| formula | space group | case | experiment | method | remark | bulk elastic modulus [GPa] |
|---|---|---|---|---|---|---|
| Si2Bi2O | I4/mmm | - | - | PBE | - | 38 |
| ordered Ba0.5Sr0.5TiO3 | Fm-3m | - | - | LDA | - | 198 |
| LuScTa2O8 | P2 | - | - | MACE-MPA-0 (machine-learned potential) | - | 159 |
| CdIn2S4 | Fd-3m | - | bulk modulus 78 GPa (powder, high-pressure X-ray diffraction) | PET-OMat-S (machine-learned potential) | - | 63 |
| ordered In0.5Al0.5Hf0.5Zr1.5N | P3m1 | - | - | SevenNet-0 (machine-learned potential) | - | 138 |
| Ag5CuSn2 | Pmm2 | - | - | PBEsol | - | 104 |
| Ti2NbN3 | Immm | - | - | SevenNet-l3i5 (machine-learned potential) | - | 304 |
| HfNbO4 | P-4m2 | - | - | SevenNet-0 (machine-learned potential) | - | 152 |
| TaSi4C5 | P3m1 | - | - | PET-MAD-S 1.6 (machine-learned potential) | - | 207 |
| wurtzite InSb | P63mc | - | InSb (zincblende, F-43m): bulk modulus 48.3 GPa | PBE | - | 37 |
| PtPd2CoSi4 | Pm | - | - | MACE-MPA-0 (machine-learned potential) | - | 162 |
| SiC | F-43m | on the lattice of GeC | unstrained SiC (β, F-43m): bulk modulus 220 GPa | r2SCAN | - | 121 |
| WMoS4 | P-6m2 | - | - | optB88-vdW | - | 58 |
| ordered AlP0.25As0.5Sb0.25 | Pmm2 | - | - | MACE-MPA-0 (machine-learned potential) | - | 76 |
| cubic Ba2BiTaO6 | - | - | - | MACE-MPA-0+D3(BJ) (machine-learned potential) | - | 139 |
| Pt2NiCu | P-6m2 | - | - | SevenNet-0 (machine-learned potential) | - | 238 |
| NiAs-type MoN | - | - | MoN (δ, hexagonal): bulk modulus 345 GPa | LDA | doubtful | 387 |
| ordered InSe0.5S0.5 | P-6m2 | - | - | PBE+D3(BJ) | - | 29 |
| SnSi5C6 | Pm | - | - | PBEsol | - | 203 |
| TiCoCu2 | Pmmm | - | - | MACE-MPA-0 (machine-learned potential) | - | 133 |
| Li6GeWS8 | P-42m | - | - | PBE | - | 9 |
| zinc-blende CdTe | F-43m | - | bulk modulus 42 GPa (zincblende) | PBEsol | - | 42 |
| NaLiTa2O6 | Cmmm | - | - | SevenNet-0 (machine-learned potential) | - | 139 |
| zincblende InN | - | - | InN (wurtzite, P63mc): bulk modulus 125 GPa (X-ray diffraction) | GFN1-xTB (tight binding) | - | 77 |
| Co2PtNi9 | P4/mmm | - | - | PET-OMat-S (machine-learned potential) | - | 198 |
| LaFeO2S | P4/mmm | - | - | SevenNet-l3i5 (machine-learned potential) | - | 105 |
| face-centered cubic Pd | - | - | bulk modulus 181 GPa | AM05 | - | 207 |
| NiCl2 | P-3m1 | - | NiCl2 (R-3m): bulk modulus 25.3 GPa | vdW-DF-cx | - | 32 |
| face-centered cubic Al | - | - | bulk modulus 72 GPa (fcc, isothermal) | PBE | - | 86 |
| Ti3NiSi8 | Pm-3m | - | - | LDA | - | 112 |
| InC6 | P6/mmm | - | - | PET-OMat-S (machine-learned potential) | - | 95 |
| wurtzite GaSb | - | - | GaSb (zincblende, F-43m): bulk modulus 56.3 GPa | PBE | - | 45 |